DFT results

formula	space group	system	functional	result	experimental value
ZnB2O4	I-4	compare: mixture	PBEsol	volume in PBEsol 8.29 Å³ per atom; formation energy in PBEsol -2.211 eV per atom	-
inverse perovskite LiBaF3	-	compare: mixture	PBEsol	volume in PBEsol 12.40 Å³ per atom; formation energy in PBEsol -3.524 eV per atom	-
ZnTi(BO3)2	R-3	compare: mixture	PBEsol	volume in PBEsol 9.06 Å³ per atom; formation energy in PBEsol -2.439 eV per atom	-
KAl(SO4)2	P-3m1	compare: structure	PBEsol	volume in PBEsol 13.80 Å³ per atom; formation energy in PBEsol -1.952 eV per atom	KAl(SO4)2 (P321): volume 12.72 Å³/atom (diffraction)
Hg3Re2O8S2	R-3m	compare: mixture	PBEsol	volume in PBEsol 21.88 Å³ per atom; formation energy in PBEsol -1.139 eV per atom	-
NaBa2CuO4	I4/mmm	compare: mixture	PBEsol	volume in PBEsol 15.63 Å³ per atom; formation energy in PBEsol -1.871 eV per atom	-
Sc6Rh8Pt8Si7	Fm-3m	compare: elements	PBEsol	volume in PBEsol 14.97 Å³ per atom; formation energy in PBEsol -1.072 eV per atom	-
Li10Cu2BN5	R-3m	compare: mixture	PBEsol	volume in PBEsol 9.86 Å³ per atom; formation energy in PBEsol -0.495 eV per atom	-
ordered Ge0.5Si0.5O2	R3	compare: mixture	PBEsol	volume in PBEsol 19.18 Å³ per atom; formation energy in PBEsol -2.236 eV per atom	-
Li4Pd	I4/m	compare: elements	PBEsol	volume in PBEsol 15.04 Å³ per atom; formation energy in PBEsol -0.207 eV per atom	-
(PH4)(HF2)	P-42_1m	compare: mixture	PBEsol	volume in PBEsol 9.20 Å³ per atom; formation energy in PBEsol -0.842 eV per atom	-
Tl2Cu2SnS4	Ibam	compare: mixture	PBEsol	volume in PBEsol 21.92 Å³ per atom; formation energy in PBEsol -0.314 eV per atom	volume 22.58 Å³/atom (175 K, diffraction)
ordered Ba0.5Sr0.5ZrO3	Imm2	compare: mixture	PBEsol	volume in PBEsol 14.14 Å³ per atom; formation energy in PBEsol -3.368 eV per atom	-
eta-W3Ni3C	-	compare: mixture	PBEsol	volume in PBEsol 11.78 Å³ per atom; formation energy in PBEsol -0.088 eV per atom	-
YPtAl	P-62m	compare: structure	PBEsol	volume in PBEsol 19.26 Å³ per atom; formation energy in PBEsol -1.128 eV per atom	-
cuprite (Cu2O)	-	compare: mixture	PBEsol	volume in PBEsol 12.55 Å³ per atom; formation energy in PBEsol -0.380 eV per atom	volume 12.97 Å³/atom (diffraction), formation enthalpy -40.3 kcal/mol (cuprite, 298 K)
BeAl2O4	Fd-3m	compare: structure	PBEsol	volume in PBEsol 8.17 Å³ per atom; formation energy in PBEsol -2.980 eV per atom	BeAl2O4 (Pnma): volume 8.14 Å³/atom (diffraction); BeAl2O4 (orthorhombic, Pnma): formation enthalpy -2301.2 kJ/mol (298 K)
Co2IO6	P312	compare: mixture	PBEsol	volume in PBEsol 10.16 Å³ per atom; formation energy in PBEsol -0.639 eV per atom; largest moment on an atom in PBEsol 2.36 μB	-
skutterudite CeFe4P12	-	compare: mixture	PBEsol	volume in PBEsol 13.44 Å³ per atom; formation energy in PBEsol -0.792 eV per atom	-
ZnPdF6	R-3	compare: mixture	PBEsol	volume in PBEsol 12.26 Å³ per atom; formation energy in PBEsol -1.677 eV per atom	volume 12.10 Å³/atom (diffraction)
Ni2Ta6C3S6	P-3m1	compare: mixture	PBEsol	volume in PBEsol 14.36 Å³ per atom; formation energy in PBEsol -0.901 eV per atom	-
AuTeBr8	P-1	compare: elements	PBEsol	volume in PBEsol 33.61 Å³ per atom; formation energy in PBEsol -0.229 eV per atom	volume 33.77 Å³/atom (diffraction)
TlLu(PO4)2	C2/m	compare: mixture	PBEsol	volume in PBEsol 13.21 Å³ per atom; formation energy in PBEsol -2.323 eV per atom	-
RhPdAs	Pnma	compare: mixture	PBEsol	volume in PBEsol 14.69 Å³ per atom; formation energy in PBEsol -0.479 eV per atom	-